First-principles data

h-BN [No. 194], -0.8% [11-20] uniaxial strain by DFT-LDA (remark: without LO-TO splitting) → highest-frequency Γ mode without LO–TO splitting 1445 1/cm; vs experiment: unstrained BN (hexagonal, P63/mmc): highest zone-centre phonon 1370 cm⁻¹ (Lorentz oscillator parameters from literature infrared data)
rhombohedral AgNaF2 [No. 166] by PET-MAD-S 1.6 (machine-learned potential) (remark: without LO-TO splitting) → highest-frequency Γ mode without LO–TO splitting 327 1/cm
cubic CoTa2 [No. 225] by SevenNet-0 (machine-learned potential) (remark: without LO-TO splitting) → highest-frequency Γ mode without LO–TO splitting 144 1/cm
orthorhombic ordered Ge0.5Si0.5O2 [No. 65], +2.4% [001] uniaxial strain by DFT (PBEsol) (remark: without LO-TO splitting) → highest-frequency Γ mode without LO–TO splitting 866 1/cm
wurtzite CdSe [P63mc], -1.6% biaxial strain in the (11-20) plane by PBE+D3(BJ) (remark: without LO-TO splitting) → highest-frequency Γ mode without LO–TO splitting 191 1/cm
Ba2LaCu2VO8 [P4/mmm] by MACE-MPA-0 (machine-learned potential) (remark: without LO-TO splitting) → highest-frequency Γ mode without LO–TO splitting 592 1/cm
cubic Li3Ge [No. 225] by r2SCAN meta-GGA (remark: without LO-TO splitting) → highest-frequency Γ mode without LO–TO splitting 393 1/cm
LiZnN [F-43m], -0.8% biaxial strain in the (110) plane by DFT (PBEsol) (remark: without LO-TO splitting) → highest-frequency Γ mode without LO–TO splitting 498 1/cm
orthorhombic Pd2AuAg [No. 25] by EAM (force field) (remark: without LO-TO splitting) → highest-frequency Γ mode without LO–TO splitting 182 1/cm
Sr2CaF6 [Immm], at 15 GPa by DFT (PBEsol) (remark: without LO-TO splitting) → highest-frequency Γ mode without LO–TO splitting 419 1/cm
WC-type NbN, +1% axial strain along [0001] at fixed cross-section by DFT (PBE) (remark: without LO-TO splitting) → highest-frequency Γ mode without LO–TO splitting 503 1/cm
orthorhombic MoZr2TiSi8 [No. 38] by PET-OMAD-S (machine-learned potential) (remark: without LO-TO splitting) → highest-frequency Γ mode without LO–TO splitting 449 1/cm
anhydrite (CaSO4) [Cmcm], +1% biaxial strain in the (100) plane by DFT (PBEsol) (remark: without LO-TO splitting) → highest-frequency Γ mode without LO–TO splitting 1098 1/cm; vs experiment: unstrained CaSO4 (Cmcm): highest zone-centre phonon 1160 cm⁻¹ (Raman)
Cs2Ag2TiTe4 [P42/mcm] by PET-MAD-S 1.6 (machine-learned potential) (remark: without LO-TO splitting) → highest-frequency Γ mode without LO–TO splitting 278 1/cm
rock-salt ZrC [Fm-3m] by DFT (PBEsol) (remark: without LO-TO splitting) → highest-frequency Γ mode without LO–TO splitting 442 1/cm; vs experiment: zone-centre TO phonon 13 THz (zone-centre optical mode, TO and LO not distinguished)
cubic NaLaTi2O6 [No. 225] by SevenNet-0 (machine-learned potential) (remark: without LO-TO splitting) → highest-frequency Γ mode without LO–TO splitting 828 1/cm
L10 NiCu by DFT (PBEsol) (remark: without LO-TO splitting) → highest-frequency Γ mode without LO–TO splitting 289 1/cm
trigonal Te [No. 152], +1% equibiaxial strain in (0001) by r2SCAN+D4 (remark: without LO-TO splitting) → highest-frequency Γ mode without LO–TO splitting 141 1/cm; vs experiment: unstrained Te (P3221): highest zone-centre phonon 141 cm⁻¹ (Raman at room temperature)
hexagonal ordered GaSe0.5S0.5 [No. 187] by PET-OMAD-S+D3(BJ) (machine-learned potential) (remark: without LO-TO splitting) → highest-frequency Γ mode without LO–TO splitting 348 1/cm; vs experiment: GaSe0.5S0.5 (alloy, layered hexagonal, P63/mmc): highest zone-centre phonon 340 cm⁻¹ (Raman spectroscopy)
trigonal ordered Hg0.5Zn0.5S [No. 156], -3% [11-20] uniaxial strain by Stillinger-Weber (force field) (remark: without LO-TO splitting) → highest-frequency Γ mode without LO–TO splitting 453 1/cm
rhombohedral CdCu3SnSiO8 [No. 160] by MACE-MPA-0 (machine-learned potential) (remark: without LO-TO splitting) → highest-frequency Γ mode without LO–TO splitting 936 1/cm
MnFeCoNi5 [Pmm2] by MEAM (force field) (remark: without LO-TO splitting) → highest-frequency Γ mode without LO–TO splitting 304 1/cm
orthorhombic ordered In0.5Ga0.5TeH [No. 25] by PET-MAD-S 1.6 (machine-learned potential) (remark: without LO-TO splitting) → highest-frequency Γ mode without LO–TO splitting 1391 1/cm
trigonal BSb [No. 156] by DFT-LDA (remark: without LO-TO splitting) → highest-frequency Γ mode without LO–TO splitting 572 1/cm